First-principles data

- tetragonal LuO4P (P4/nbm, No. 125): DFT (r2SCAN) E_form -3.16 eV/atom [observed: LuO4P (I41/amd): formation enthalpy = -1956 kJ/mol (powder, 298.15 K, oxide-melt solution calorimetry)]
- ScZnIn (P-62m): SevenNet-l3i5 (machine-learned potential) E_form -0.37 eV/atom
- cubic O8SiSn6 (F-43m, No. 216): hybrid DFT (HSE06) (remark: doubtful: it includes the strain energy of another functional's geometry) E_form -1.59 eV/atom
- monoclinic C3Co6InMg2Ru3 (C2/m, No. 12): DFT (r2SCAN) (remark: doubtful: it includes the strain energy of another functional's geometry) E_form 0.01 eV/atom
- tetragonal AgAl3Ga3Sr (P4mm, No. 99): DFT (PBEsol) E_form -0.25 eV/atom
- tetragonal Mo5V4 (I4/mmm, No. 139): DFT (PBEsol) E_form -0.12 eV/atom
- monoclinic CsF2H4K5 (C2/m, No. 12): DFT (r2SCAN) E_form -1.14 eV/atom
- SiO2 (P21/c): DFT (LDA) (remark: doubtful: it includes the strain energy of another functional's geometry) E_form -3.10 eV/atom [observed: SiO2 (phase not stated): formation enthalpy = -911 kJ/mol, or -3.15 eV/atom]
- Ti8PbSi3N4 (R-3m): hybrid DFT (HSE06) E_form -1.08 eV/atom
- tetragonal IrSrTi (P4/nmm, No. 129): SCAN+rVV10 (remark: doubtful: it includes the strain energy of another functional's geometry) E_form -0.62 eV/atom
- tetragonal Al2NiPt5 (I4/mmm, No. 139): DFT (PBEsol) E_form -0.67 eV/atom
- monoclinic Al3Ga3Ti8 (C2/m, No. 12): vdW-DF2 (remark: doubtful: it includes the strain energy of another functional's geometry) E_form -0.28 eV/atom